Experiment gives InN (F-43m) a highest zone-centre phonon of 457 cm⁻¹ (film, Raman scattering).
Task: estimate the PET-OMat-S+D3(BJ) (machine-learned potential) result for wurtzite InN (space group P63mc) (remark: without LO-TO splitting).
Answer: highest phonon wavenumber at q = 0 (without LO–TO splitting) 556 cm⁻¹